Simulation summary

trigonal Sr2SF2 (P-3m1) | DFT (r2SCAN) | volume: 20.7 Å³ per atom
cubic Ti3Ag (Pm-3n) | OFR2 | volume: 16.4 Å³ per atom [measured: Ti3Ag (P4/mmm): volume = 17.31 Å³/atom (diffraction)]